Crystal  Method  Theoretical minimum vertical gap between the valence and conduction bands [eV]  experiment
M'-type yttrium orthotantalate  hybrid DFT (HSE06)  6.12  YTaO4 (C2/c): band gap 5.0 eV (transmittance)